Simulation summary

In the lab, SiS2 (I-42d) at ambient pressure shows a volume of 21.34 Å³/atom (diffraction). We ran r²SCAN+D3(BJ) on CdI2-type silicon disulfide (at 2 GPa) and found that its mean atomic volume is 17.2 Å³/atom.
When Li2RaGeSe4 (I-42m) is calculated with MS0, the mean atomic volume is 26.7 Å³/atom.
We ran AM05 on cubic AgPdTi₂ (Fm-3m, #225) and found that its mean atomic volume is 16.0 Å³/atom.
When rhombohedral ordered In₀.₂₅Al₀.₇₅Sb₀.₅As₀.₅ (R3m, #160) is calculated with MACE-MPA-0 (machine-learned potential), the mean atomic volume is 27.8 Å³/atom.